Computed values

| crystal | space group | case | method | remark | result | measured |
|---|---|---|---|---|---|---|
| bismuthinite (Bi2S3) | Pnma | - | GGA-PBEsol | - | volume 24.3 Å³ per atom | volume 25.35 Å³/atom (diffraction) |
| rhombohedral Bi | R-3m | - | optB88-vdW | - | lattice constant a 4.587 Å; lattice constant c 12.017 Å | a = 4.546, c = 11.862 Å (rhombohedral, 298 K) |
| chalcopyrite CdSnAs2 | I-42d | - | HSE06+D3 | - | elastic constant C33 83.5 GPa; elastic constant C44 37.7 GPa; elastic constant C66 36.6 GPa | - |
| ilmenite NiO3Ti | - | - | PBE+U | of the electrons alone, at long wavelengths | refractive index 2.40; birefringence 0.214 | - |
| Sm-Pd-Al compound SmPd2Al3 | P6/mmm | - | SCAN | - | volume 17.5 Å³ per atom | volume 17.76 Å³/atom (diffraction) |
| Ni2MnIn | Fm-3m | - | BEEF-vdW | - | magnetic moment 1.09 μB per atom | saturation moment per atom 1.085 μB (low-temperature magnetization) |
| CdI2-type GeI2 | P-3m1 | - | r²SCANh | - | calculated least direct gap 2.87 eV | band gap 2.59 eV (optical measurement) |
| Hf-Au compound HfAu3 | Pmmn | - | revTPSS | - | lattice constant a 4.777 Å; lattice constant b 5.988 Å; lattice constant c 4.899 Å | - |
| ferruccite (BF4Na) | Cmcm | - | vdW-DF-cx | - | volume 12.5 Å³ per atom | volume 12.11 Å³/atom (diffraction) |
| thallium copper selenide TlCuSe2 | I-42d | - | HSE06+D3 | - | calculated band gap 0.00 eV | - |
| B1 MgO | - | at the r²SCAN equilibrium geometry | an optimally tuned hybrid | - | calculated least direct gap 8.20 eV | band gap 7.8 eV (direct) |
| NaCl-type AsTm | - | - | BLYP | - | lattice constant a 5.828 Å | a = 5.711 Å (NaCl type) |